Calculated properties

Within rev-vdW-DF2, 4H-SnS2 (P63mc) (+4.5% biaxial strain in the (0001) plane, other dimensions held) is found to have a calculated energy gap of 0.71 eV. In experiments on unstrained SnS2 (4-layer polytype, P63mc), the band gap is 2.22 eV (optical absorption). Within DD-r2SCANH, SiO₂ (silicon(IV) oxide) (C222₁) ([100]–[010] shear strain: +3.6%) is found to have a calculated energy gap of 10.56 eV. In experiments on unstrained SiO2 (phase not stated), the band gap is 8.8 eV. SrNi₂Si₂N (I4/mmm) (+3% axial strain in the [100] direction) was studied in HSE, where its calculated energy gap equals 0.00 eV. GaAlB₂N₄ (Pm) (+3% biaxial (010) strain at constant perpendicular cell length) was studied in HSE, where its calculated energy gap equals 4.88 eV. Within rev-vdW-DF2+U, LuSH (P63/mmc) is found to have a calculated energy gap of 1.88 eV. Ta₅Pd₂ (I4/mmm) was studied in HISS, where its calculated energy gap equals 0.00 eV. In₂TlAl₂Sb₅ (Imm2) was studied in GGA-PBEsol, where its calculated energy gap equals 0.00 eV. ScTiFe₄ (F4̄3m) was studied in r²SCAN (remark: doubtful), where its calculated energy gap equals 0.00 eV. Within HSE, Sn₅Se₆ (C2/m) is found to have a calculated energy gap of 0.00 eV. Within PBEsol+DMFT, FeIr₃Rh (Cm) (remark: not the ground state) is found to have a calculated energy gap of 0.00 eV. CdPtF₆ (R3̄) was studied in r²SCAN, where its calculated energy gap equals 2.83 eV. Within HSE, Mg2TiPb (C2/m) is found to have a calculated energy gap of 0.00 eV. NbOsP (F4̄3m) was studied in HSE, where its calculated energy gap equals 0.88 eV. zircon-type lutetium vanadate (I4₁/amd) (under uniaxial strain of +2% in the [110] direction, other dimensions fixed) was studied in DD-RSH-CAM+SOC, where its calculated energy gap equals 6.09 eV. In the lab, unstrained LuVO4 (I41/amd) shows a band gap of 3.76 eV (optical absorption). YTeI (Pmmn) was studied in HSE06+D3, where its calculated energy gap equals 2.13 eV. Rb3K2AgBi2 (R-3m) was studied in HSE, where its calculated energy gap equals 0.66 eV.